MgCdSe2 (P-4m2), (001) surface by r²SCAN+rVV10 → surface energy 0.63 J/m^2
FeVSbO6 (P42nm) by r²SCANh → r2SCANh band gap 2.37 eV, r²SCANh direct–fundamental gap difference 0.00 eV
FeIr10B3 (Fm-3m) by r²SCAN → magnetization M 0.23 μ_B/atom
Mg$_{2}$O$_{6}$SbSc (No. 146) by HSE06 → calculated E$_{g}$^dir 5.79 eV
Sr2FeO4 (I4/mmm) by r²SCAN → crystal density 5.37 g/cm³, formation energy ΔE$_{cp}$ relative to the most competing phases -22 meV atom⁻¹, energy of cohesion 5.33 eV per atom, N(E$_{F}$) 0.11 per eV per atom
Gd$_{6}$NiTe$_{2}$ (No. 189) by HSE06 → calculated energy gap 0.00 eV
arsenopyrite-type RuSbTe (No. 14) by r²SCAN → bulk modulus K 118 GPa
Ge$_{2}$IrY$_{2}$ (No. 12) by r²SCAN → reaction energy for release of solid Y 1.59 eV per Y atom
InLaSr (No. 62) by r²SCAN → G 21 GPa, elastic modulus 50 GPa
GaAl3Sb4 (P-43m) by HSEsol → energy liberated on incorporation of O$_{2}$ 10.19 eV per molecule
Ta3V7Si6 (P-62m) by r²SCAN → average volume per atom 13.9 Å³/atom
TlCu2TaS4 (Ama2) by r²SCANh → average volume per atom 23.8 Å³/atom; vs observed: volume = 23.07 Å³/atom (diffraction)
AgAl$_{2}$CuS$_{4}$ (No. 121) by HSE06 → magnetization M 0.00 μ_B/atom
La3BiO6 (R-3) by the RPA on a reaction (on r²SCAN's orbitals, with some energies from r²SCAN) (remark: from its rivals) → RPA average voltage vs. Li down to 1.5 V 1.91 V
Ag$_{4}$O$_{5}$Sb$_{2}$ (No. 52) by r²SCAN → formation energy -0.75 eV per atom
In$_{4}$O$_{7}$Sn (No. 31) by DD-r²SCANH with spin-orbit coupling → bandgap difference (lowest direct − fundamental, DD-r2SCANH) 0.66 eV
fluorite-type Cl$_{2}$Sr by r²SCAN+rVV10 → G 16 GPa, elastic modulus 42 GPa; vs observed: shear modulus = 14.41 GPa (fluorite, single crystal, 298 K, isotropic Hill average from single-crystal elastic constants, Brillouin scattering)
NiTc (No. 141) by r²SCAN → average volume per atom 12.4 Å³/atom
Pd7Zn (Fm-3m) by revTPSS → formation energy -0.18 eV per atom
CsCl-type AlY(221) surface by r²SCAN (remark: perhaps lowered by a distortion) → surface energy 1.26 J/m^2
AsS2 (P21), (10-1) surface by r²SCAN+rVV10 → ionization potential (IP) 5.71 eV
Br$_{5}$In$_{2}$La (No. 62) by G₀W₀@HSE06 → lowest direct QP gap from one-shot GW starting from HSE06 4.17 eV, minimum direct gap minus fundamental gap (G0W0 on HSE06) 0.00 eV
Ca$_{4}$O$_{5}$Zn (No. 166) by r²SCAN, harmonic → lowest Γ-point optical phonon frequency (r2SCAN, negative if imaginary) 64 1/cm, r2SCAN frequency of the highest-lying Γ phonon before the LO-TO correction 565 1/cm, r2SCAN minimum phonon frequency ω$_{min}$ over cell-doubling modes (< 0 if imaginary) 46 1/cm, wavenumber of the largest imaginary mode at the r²SCAN level (written as negative, 0 if absent) 0 1/cm, upper limit of the r2SCAN phonon spectrum 581 1/cm, mean phonon wavenumber at the r²SCAN level 290 1/cm
Al$_{2}$S$_{2}$Se$_{2}$Zn (No. 74) by r²SCAN → crystal density 4.15 g/cm³, formation energy ΔE$_{cp}$ relative to the most competing phases 37 meV atom⁻¹, energy of cohesion 3.86 eV per atom
Mo2TeS3 (P3m1) by r²SCAN+rVV10 → bulk modulus K 54 GPa
MgSc2Te4 (Fd-3m) by r²SCAN+rVV10 → crystal density 4.74 g/cm³, formation energy ΔE$_{cp}$ relative to the most competing phases 8 meV atom⁻¹, energy of cohesion 4.21 eV per atom
Al$_{8}$Pd$_{4}$Y (No. 139) by BEEF-vdW → magnetization M 0.00 μ_B/atom
B$_{2}$GeNiO$_{6}$ (No. 148) by HSE06 → calculated E$_{g}$^dir 5.86 eV, crystal density 4.82 g/cm³, formation energy ΔE$_{cp}$ relative to the most competing phases 3 meV atom⁻¹
P4O7Se (P21/c) by HSE06+D3 → calculated E$_{g}$^dir 4.93 eV, crystal density 2.74 g/cm³, formation energy ΔE$_{cp}$ relative to the most competing phases 97 meV atom⁻¹
Mg$_{2}$N$_{3}$Sb (No. 12) by HSE06 → calculated E$_{g}$^dir 3.54 eV
Cl$_{3}$GeLi (No. 161) by r²SCAN+rVV10 → magnetization M 0.00 μ_B/atom
MgBe2N2 (P-3m1) by r²SCAN → bulk modulus K 198 GPa